compound  space group  case  functional  remark  result  observed
magnesium indium telluride (MgIn2Te4)  I-4  -  DFT (PBEsol)  -  ΔH_f -0.4 eV per atom  -
TaIrCo2  P4/mmm  -  MACE-MPA-0 (machine-learned potential)  -  isotropic shear modulus μ (Hill approximation) 146.0 GPa; Young's modulus E in the Hill approximation 375.5 GPa; C11 462.6 GPa; C12 236.3 GPa; C13 208.8 GPa; C33 404.5 GPa  -
Sr6GeN2S  P4/mmm  -  PET-MAD-S 1.6 (machine-learned potential)  -  C44 20.35 GPa  -
TiSSe  -  two-dimensional structure, at the lattice parameters of SnSSe  HSE06+SOC  -  calculated band gap 1.0 eV  -
K2Hg3Ge2Se8  C2  -  r2SCAN+D3(BJ)  doubtful: it includes the strain energy of another functional's geometry  ΔH_f -0.6 eV per atom  -
Ta2TiC2  R-3m  -  PET-OMat-S (machine-learned potential)  -  bulk modulus B_0 236 GPa  -
NaNi2AgF7  C2/c  -  PBE+U  -  ΔH_f -2.2 eV per atom  -
Ge8SSe7  Cm  uniaxial strain ε = -2.25% along [010]  GLLB-SC  doubtful  direction-averaged hole mass m_h (harmonic mean) 0.463 m_0  -
NaInSi2O6 clinopyroxene  -  -  DFT (PBEsol)  -  mean atomic volume 12 Å³ per atom  volume = 11.59 Å³/atom (diffraction)
MnP-type nickel monosilicide  Pnma  external pressure of 4 GPa  DFT (PBEsol)  -  mean atomic volume 12 Å³ per atom  NiSi (Pnma) at ambient pressure: volume = 12.10 Å³/atom (diffraction)
Ca2BiTaO6  Pmm2  -  DFT (PBEsol)  -  lowest zone-centre optic mode frequency (negative when imaginary) -138.5 cm^-1; one-third of the trace of the high-frequency dielectric tensor 4.388; long-wavelength refractive index n_∞ averaged over polarisation directions 2.095  -
MgCdCr4Se8  F-43m  spins ferromagnetic  rSCAN  -  magnetic moment per atom 0.9 μB per atom  -
RuVO4  P21/c  -  LAK  -  D(E) averaged from about 0.4 eV below to about 0.4 eV above E_F 0.737 states/eV per atom  -
CoNi3SiGe3  Pm  -  MACE-MPA-0 (machine-learned potential)  -  ΔH_f -0.4 eV per atom  -
MgInCH  P4/mmm  -  DFT (PBEsol)  -  C33 218.2 GPa; C44 42.98 GPa  -
niobium digermanide (NbGe2)  I4/mmm  external pressure of 3 GPa  PET-OMAD-S (machine-learned potential)  without LO-TO splitting  ω_max(Γ) 211 cm^-1  -
tantalum disulphide (TaS2)  -  two-dimensional structure, in-plane ε_xx = ε_yy = -1.6%  CHGNet 0.3.0 (machine-learned potential)  -  energy relative to the unstrained structure 5.157 meV/atom; average in-plane stress (tensile positive) -1.640 N/m  -
ScInN2  P4/mmm  -  DFT (r2SCAN)  without LO-TO splitting  ω_max(Γ) 524 cm^-1  -
Ge5Si  P-3m1  biaxially strained by -1% in the (0001) plane  DFT (PBEsol)  -  energy relative to the unstrained structure 2.659 meV/atom; avg. in-plane stress (+ = tension) -1.859 GPa  -
TiNF  F-43m  -  DFT (PBEsol)  -  ΔH_f -1.9 eV per atom  -
Ge3Sn  P-3m1  biaxially strained by +0.8% in the (0001) plane  DFT (r2SCAN)  -  mean atomic volume 26 Å³ per atom  -
YGe2SbTe5  P3m1  external pressure of 2 GPa  rev-vdW-DF2  -  lattice parameter a 4.215 angstrom; c lattice constant 16.96 angstrom; mass density 6.324 g/cm³; ⟨d_NN⟩ 2.949 angstrom; minimum distance from Te to its nearest neighbors 2.890 angstrom; longest Te bond length in the first coordination shell 3.226 angstrom  -
HfTaMoC3  P-3m1  external pressure of 20 GPa  DFT (PBEsol)  -  D(E) averaged from about 0.4 eV below to about 0.4 eV above E_F 0.326 states/eV per atom  -
Pb8Se7Te  C2/m  +2% biaxial strain in the (100) plane, other dimensions held  HSEsol  -  calculated band gap 0.7 eV  -